First-principles data

At the BEEF-vdW level, Ga<sub>6</sub>TeSe<sub>2</sub>S<sub>3</sub> (space group P3m1, no. 156) (ε_[1-100] = +1.5%, uniaxial) shows an atomic volume of 26.7 Å^3/atom. Experimentally, unstrained WCo3 (P63/mmc) has a volume of 11.69 Å³/atom (diffraction). According to PET-OMat-S (machine-learned potential), D019 WCo3 (space group P63/mmc) (+2.4% biaxial strain in the (0001) plane) has an atomic volume of 11.9 Å^3/atom. At the r2SCAN level, Pb5SnS5Se (space group Pm) (-1% uniaxial strain along [100]) shows an atomic volume of 26.9 Å^3/atom. According to vdW-DF-C09, BTe (space group Fmm2, no. 42) has an atomic volume of 21.1 Å^3/atom. At the rev-vdW-DF2 level, Fe2S2ClI (space group Pmm2) shows an atomic volume of 20.0 Å^3/atom. According to PET-OMat-S (machine-learned potential), VNi<sub>7</sub> (space group Fm-3m, no. 225) (+3% (001) biaxial strain) has an atomic volume of 11.2 Å^3/atom. According to PBEsol, Mg6S5Se (space group C2/m) has an atomic volume of 17.8 Å^3/atom. Experiment gives CuAlS2 (I-42d) a volume of 18.38 Å³/atom (diffraction). At the vdW-DF3-opt1 level, chalcopyrite copper aluminum sulfide shows an atomic volume of 18.2 Å^3/atom. In the lab, unstrained CH2ClI (Pna21) shows a volume of 20.71 Å³/atom (180 K, diffraction). According to r2SCAN+D3(BJ), CH2ClI (space group Pna21) (-1% biaxial strain in the (001) plane) has an atomic volume of 19.6 Å^3/atom. According to r2SCAN, LaNd<sub>2</sub>SnO (space group P4/mmm, no. 123) has an atomic volume of 25.1 Å^3/atom. At the r2SCAN level, ZrCo<sub>2</sub>Ge<sub>3</sub> (space group I4/mmm, no. 139) (-3% (001) biaxial strain) shows an atomic volume of 14.6 Å^3/atom. At the MACE-MPA-0 (machine-learned potential) level, Pb<sub>3</sub>Hg<sub>3</sub>SeTe<sub>5</sub> (space group Cm, no. 8) shows an atomic volume of 37.6 Å^3/atom. At the r2SCAN level, LiCd<sub>2</sub>InSe<sub>4</sub> (space group I-42m, no. 121) (-3% (001) biaxial strain) shows an atomic volume of 27.0 Å^3/atom. According to r2SCAN+SOC, CsLuTe2 (space group P63/mmc) has an atomic volume of 38.2 Å^3/atom. Measurements on SbF3 (Ama2) at ambient pressure find a volume of 16.76 Å³/atom (diffraction). At the LDA level, antimony(III) fluoride (SbF<sub>3</sub>) (space group P6<sub>3</sub>, no. 173) (pressurized to 4 GPa) shows an atomic volume of 13.3 Å^3/atom. According to SOGGA, BaZnGa<sub>2</sub>Al (space group I-4m2, no. 119) has an atomic volume of 21.1 Å^3/atom. According to PBEsol, Mn<sub>3</sub>Fe<sub>2</sub>Co<sub>2</sub> (space group Fmmm, no. 69) (pressurized to 1.5 GPa) has an atomic volume of 10.6 Å^3/atom. According to HSE06, MgCuCl3 (space group R-3) has an atomic volume of 23.2 Å^3/atom. In experiments on unstrained InSb (F-43m), the volume is 33.85 Å³/atom (diffraction). According to LDA, zinc-blende InSb (space group F-43m) (-0.8% biaxial strain in the (110) plane) has an atomic volume of 33.4 Å^3/atom. At the MACE-MPA-0 (machine-learned potential) level, Co<sub>2</sub>Ni (space group Pnma, no. 62) shows an atomic volume of 10.9 Å^3/atom. According to r2SCAN, NbCoSi (space group R-3m) has an atomic volume of 15.1 Å^3/atom. At the r2SCAN level, SnGeSe<sub>2</sub> (space group R-3m, no. 166) (ε_[11-20] = +2%, uniaxial) shows an atomic volume of 24.8 Å^3/atom. At the PET-OMat-S (machine-learned potential) level, LaCuGe (space group P6<sub>3</sub>/mmc, no. 194) shows an atomic volume of 22.0 Å^3/atom. According to r2SCAN, Hg<sub>4</sub>Te<sub>2</sub>SSe (space group Cm, no. 8) has an atomic volume of 31.6 Å^3/atom.